compound & space group & system & measured & functional & remark & result \\
\hline
trigonal Ba5V2Cr3O14 & P3m1, trigonal & - & - & PBE+U & - & formation energy -2.71 eV/atom \\
rock-salt chromium nitride & - & - & ordered moment = 2.4 μB (for Cr, in the orthorhombic phase below the Néel point, by neutron diffraction) & GGA-PBE & not the ground state & density of states within about 0.2 eV of the Fermi level 1.159 states/eV per atom; mean Fermi velocity 2.150 10⁵ m/s; spin polarisation near the Fermi level 71.50 %; largest spin moment on one atom 2.415 μB \\
In2TaNbP4I4 & - & sheet & - & GGA-PBE & - & mean distance to the nearest neighbour 2.628 Å; height between the outermost atoms 3.255 Å; lattice constant a 7.779 Å; lattice constant b 14.06 Å; mean distance from the I site to its first shell of neighbours 3.052 Å \\
trigonal Cd5HgS2Se4 & P3m1, trigonal & biaxially strained by +2.4% in the (0001) plane & - & PET-OMAD-S (machine-learned potential) & - & energy relative to the unstrained cell 8.139 meV/atom; mean in-plane stress, positive in tension 1.965 GPa \\
trigonal NbMoS3Se & P3m1, trigonal & - & - & PBE+D3(BJ) & - & volume 18.5 Å³/atom \\
orthorhombic AsNbO4 & Pmn21, orthorhombic & +2.4% uniaxial strain parallel to [001] & - & HSE06@PBE & - & calculated smallest direct gap 4.149 eV \\
orthorhombic IrPdSi2 & Pmm2, orthorhombic & - & - & GGA-PBEsol & - & bulk modulus 215 GPa \\
cubic perovskite KNiF3 & Pm-3m & - & band gap = 6.2 eV (cubic perovskite, approximate value) & WC & - & calculated band gap 1.37 eV \\
Ta4WTiC6 & C2/m & -2.4% biaxial strain in the (100) plane & - & PET-MAD-S 1.6 (machine-learned potential) & - & energy relative to the unstrained cell 16.84 meV/atom; mean in-plane stress, positive in tension -10.88 GPa \\
rhombohedral Li2BiSbO6 & R3, rhombohedral & - & - & PW91 & - & calculated band gap 1.83 eV \\
orthorhombic GdCr6Ga6 & Immm, orthorhombic & - & - & PBE+U & - & net magnetic moment 0.52 μB/atom \\
rhombohedral MgGeTi2O6 & R3, rhombohedral & biaxially strained by +1.5% in the (11-20) plane & - & GGA-PBEsol & - & volume 11.0 Å³/atom \\
rhombohedral titanium aluminide & R-3m, rhombohedral & - & TiAl (γ, P4/mmm): density = 3.83 g/cm³ & GGA-PBE & - & lattice constant a 2.881 Å; lattice constant c 14.00 Å; density 3.703 g/cm³; mean distance to the nearest neighbour 2.866 Å \\
CdHgZnTe3 & Imm2 & -1.5% biaxial strain in the (001) plane & - & GLLB-SC & - & mean electron effective mass 0.05 m_e \\
BiSbS2I2 & Pmn21 & +1% uniaxial strain along [100] & - & PBE+D3(BJ) & - & energy relative to the unstrained cell 0.430 meV/atom; uniaxial stress, positive in tension 0.469 GPa \\
hexagonal ordered Na0.5Li0.5Se & P63/mmc, hexagonal & - & - & GGA-PBEsol & - & volume 21.6 Å³/atom \\
monoclinic HfSeTe & P2/m, monoclinic & +1.2% uniaxial strain parallel to [100] & - & MACE-MPA-0+D3(BJ) (machine-learned potential) & - & energy relative to the unstrained cell 0.409 meV/atom; uniaxial stress, positive in tension 0.394 GPa \\
tetragonal Pb2ZrSnO6 & P4mm, tetragonal & cell parameters taken from Pb2ZrTiO6 & - & GGA-PBE & - & mean electron effective mass 0.35 m_e \\
orthorhombic niobium pentoxide & Cmmm, orthorhombic & +2% uniaxial strain parallel to [001] & unstrained Nb2O5 (phase not stated): electron mass = 3 m_e (density-of-states) & GGA-PBE & doubtful & mean electron effective mass 0.38 m_e \\
hexagonal tin & P63/mmc, hexagonal & - & Sn (white, I41/amd): Debye temperature = 199 K (calorimetric, low-temperature limit) & GGA-PBEsol & - & elastic Debye temperature 202.0 K \\
trigonal ordered YGa0.5Al0.5N2 & P3m1, trigonal & at 3 GPa & - & GGA-PBE & - & mean electron effective mass 0.19 m_e \\
tetragonal MoSn2 & I4/mmm, tetragonal & - & - & r²SCAN & - & volume 19.4 Å³/atom \\
tetragonal RuNi2Si6 & I4/mmm, tetragonal & at 4.5 GPa & - & PET-OMAD-S (machine-learned potential) & - & volume 13.2 Å³/atom \\
rhombohedral ordered CdS0.6Te0.4 & R3m, rhombohedral & - & - & r²SCAN & - & lowest optical phonon at the zone centre (negative if imaginary) 20.93 cm⁻¹ \\